Computed values

When Pb₃ZrF₁₀ (Pmmm) is calculated with DFT-PBE, the theoretical band gap is 3.2 eV.

We ran DFT-PBE on Na₂BiNbO₆ (R3) and found that its theoretical band gap is 1.2 eV.

When a 2D sheet of SnPtSe₄ is calculated with DFT (LDA), the theoretical band gap is 0.7 eV.

We ran DFT (LDA) on AlPS₄ (P-42c) and found that its theoretical band gap is 2.2 eV.

When Si₆GeC₅ (P31m) is calculated with DFT-PBE, the theoretical band gap is 1.5 eV.

When 3C-SiC (F-43m) (-1% biaxial strain in the (001) plane) is calculated with HSE06@PBE, the theoretical band gap is 2.2 eV. As measured, unstrained SiC (3C, F-43m) has a band gap of 2.23 eV (300 K).

When WRu₂Al (Fm-3m) (on the lattice of NbRu2Al) is calculated with r2SCAN+SOC, the theoretical band gap is 0.0 eV.

We ran HSE06@PBE on InGa₃N₄ (P3m1) and found that its theoretical band gap is 1.4 eV. Experiment gives InGa3N4 (alloy, P63mc) a band gap of 2.55 eV (film, 105 nm, 295 K, optical transmission).

We ran DFT-PBEsol on Ti₄O₇Te (Pmm2) (remark: doubtful: the gap is so narrow that the bands may be crossed or inverted) and found that its theoretical band gap is 0.1 eV.

We ran PBE0@PBE on AlBAs2 (R3m) (+3% uniaxial strain along [0001], other dimensions held) and found that its theoretical band gap is 1.5 eV.

When SnSi₄C₅ (R3m) (+3% biaxial strain in the (0001) plane) is calculated with DFT-PBEsol, the theoretical band gap is 1.0 eV.

We ran DFT (r2SCAN) on half-Heusler ErNiSb (F-43m) (-2.25% biaxial strain in the (001) plane) and found that its theoretical band gap is 0.0 eV.

We ran DFT-PBEsol on CdZn₇S₆Te₂ (P3m1) (+0.5% biaxial strain in the (11-20) plane) (remark: doubtful: the gap is so narrow that the bands may be crossed or inverted) and found that its theoretical band gap is 0.0 eV.

We ran WC on TiNbAl₆ (C2/m) (+2% biaxial strain in the (100) plane, other dimensions held) and found that its theoretical band gap is 0.0 eV.

We ran HSE06@PBE on NaZnP (P4/nmm) (+3% uniaxial strain along [001]) and found that its theoretical band gap is 1.8 eV.

When WHfS₄ (P-6m2) is calculated with MS2, the theoretical band gap is 0.0 eV.

When Al₂CS (R3m) is calculated with DFT (LDA), the theoretical band gap is 0.8 eV.

When GeSi6C7 (I-4m2) is calculated with GFN1-xTB (tight binding), the theoretical band gap is 2.0 eV.

We ran HSE06+D4 on InAlMgO₄ (R3m) (+1.5% shear strain between [11-20] and [0001]) and found that its theoretical band gap is 4.1 eV.

When LuSbAs (C2) (+1.5% uniaxial strain along [010]) is calculated with DFT-PBEsol, the theoretical band gap is 0.0 eV.

We ran revPBE on hexagonal BN (-2.4% uniaxial strain along [11-20], other dimensions held) and found that its theoretical band gap is 3.6 eV. In experiments on unstrained BN (hexagonal, P63/mmc), the band gap is 6.4 eV (approximate).

We ran PBE0 on ScGa4Al3N8 (Pm) (-3% uniaxial strain along [100]) and found that its theoretical band gap is 4.6 eV.

We ran DFT-PBE on L12 Ni₃Fe (-0.5% uniaxial strain along [001]) and found that its theoretical band gap is 0.0 eV.

When Ru₄PtNi₃ (P4/mmm) (on the lattice of Fe4PtNi3) is calculated with DFT (r2SCAN), the theoretical band gap is 0.0 eV.

We ran DFT (LDA) on SnSi6C7 (R3m) (+2% biaxial strain in the (0001) plane) and found that its theoretical band gap is 0.8 eV.

When PbZrO₃ (P4mm) is calculated with DFT (LDA), the theoretical band gap is 2.1 eV.

When Sc₂InBN₄ (R-3m) is calculated with DFT (r2SCAN), the theoretical band gap is 1.7 eV.

We ran HSE06@PBE on MgCdAl4O8 (F-43m) (+3% biaxial strain in the (001) plane) and found that its theoretical band gap is 4.8 eV.

When HfZrO4 (P-4m2) (+0.75% biaxial strain in the (001) plane) is calculated with DFT-PBE, the theoretical band gap is 4.1 eV.

When TiFe₃O₆ (R3) is calculated with DFT (LDA), the theoretical band gap is 0.0 eV.

When LaF₃ (Pnma) (+1% uniaxial strain along [100]) is calculated with HSE06+D3(BJ)-ATM, the theoretical band gap is 9.6 eV. Experimentally, unstrained LaF3 (P-3c1) has a band gap of 9.7 eV.

We ran DFT-PBE on Ti₃Ni₃Al₂ (Pm) (+2% uniaxial strain along [001], other dimensions held) and found that its theoretical band gap is 0.0 eV.